Ce6B2C3Br3 (P2/m): calculated and measured properties

Volume: expt.: 22.21 Å³/atom (diffraction) | calculated: DFT (r2SCAN) 21.97 Å³/atom